Calculated properties

cubic BaZrO₃ in Pm3̄m, -2% strain applied along the [001] axis by QSGW => computed minimum direct band gap 5.892 eV; vs experiment: unstrained BaZrO3 (cubic perovskite, Pm-3m): smallest direct gap 4.89 eV (UV-visible transmittance)